Computed values

crystal	symmetry	case	method	remark	result	measured
monoclinic LuVO4(001)	No. 13	7.6 Å thick	r2SCAN-L	-	calculated minimum direct band gap 2.507 eV	bulk LuVO4 (I41/amd): band gap 3.87 eV (luminescence excitation spectra)
tetragonal Mg2CdZnSe4	No. 121	-	HSE06	-	calculated minimum direct band gap 2.643 eV; directionally averaged hole effective mass (harmonic mean) 0.399 m_e	-
PbCd3S4	Cm	(010) surface, 6.3 Å film	HISS+SOC	-	calculated minimum direct band gap 2.794 eV	-
zinc-blende ZnPo(110)	-	11.1 Å thick	r2SCAN	-	calculated minimum direct band gap 1.078 eV	-
AgCuIn2Te4	I-42m	(100) surface, 6.3 Å film	HSE06	-	calculated minimum direct band gap 1.282 eV	-
rhombohedral In2TeS	No. 160	atomically thin sheet, 1-layer	HSE06+D3	-	calculated minimum direct band gap 1.626 eV	-
monoclinic BaSiSe3	No. 12	-	HSEsol	-	calculated minimum direct band gap 3.255 eV	-
rhombohedral PtS2	No. 166	atomically thin sheet, 2 layers thick	TASK	-	calculated minimum direct band gap 2.061 eV	-
rutile GeO2	P42/mnm	-	r2SCAN	-	calculated minimum direct band gap 2.402 eV	band gap 4.68 eV (rutile)
orthorhombic SiGeO4(010)	No. 65	12.3 Å thick	HSE06@PBE	-	calculated minimum direct band gap 4.242 eV	-
CaLaPTe	R3m	(11-20) surface, 15.1 Å film	HSE06	-	calculated minimum direct band gap 1.326 eV	-
RbK5As2	P3m1	-	LDA	doubtful: the gap is so narrow that the bands may be crossed or inverted	calculated minimum direct band gap 0.190 eV	-